Calculated properties

Compound	Symmetry	System	Method	Result	measured
Y₂SrSe₃	#164	-	DFT-r2SCAN	density 5.38 g/cm³; energy above competing phases 11 meV/atom; cohesive energy 5.06 eV/atom; states at Fermi level 0.34 per eV per atom	-
Na₄TeO₅	#2	-	DFT-r2SCAN	electronic permittivity by r2SCAN 2.86	-
Mg2PN3	Cmc21	-	r2SCAN+rVV10	calculated band gap 4.28 eV	band gap 5.0 eV (powder, diffuse reflectance)
Al₃PtLa	#107	-	DFT-r2SCAN	energy of formation -0.92 eV/atom	-
Ga₂Mg₂SrN₄	#8	-	G0W0 with spin-orbit coupling	calculated band gap 3.33 eV	-
CdAg₄Ge₂S₇	#9	-	DFT-HSE06	calculated least direct gap 1.92 eV	-
RhSbSe	#198	elements: metals	DFT-r2SCAN	energy of the cheapest swap of two unlike atoms 4.66 eV	-
NiRh3Zn4	P4/mmm	-	DFT-r2SCAN	density 10.11 g/cm³; energy above competing phases 4 meV/atom; states at Fermi level 0.42 per eV per atom	-
Ni₂Sr₂Si	#166	-	r2SCAN+rVV10	net moment 0.00 μB/atom	-
hedenbergite (FeCaSi₂O₆)	-	-	r2SCAN+U	net moment 0.00 μB/atom	-
Bi₃AsTe₆	#8	-	DFT-HSE06	calculated least direct gap 0.78 eV	-
V6GeSi	Pm-3	(210) surface	DFT-r2SCAN	surface energy 2.52 J/m2	-
SnTiO₄	#109	-	DFT-HSE06	least vertical distance from the electrons' band to the next, near its edge, in HSE06, up to 5 eV 0.52 eV	-
Fe₄NbMg	#216	-	DFT-r2SCAN	energy of formation 0.02 eV/atom	-
Zr₂Ho₃Sb₃	#193	-	r2SCAN+rVV10	volume 24.5 Å³/atom	-
scheelite WSrO₄	#88	-	DFT-HSE06	calculated least direct gap 6.07 eV	-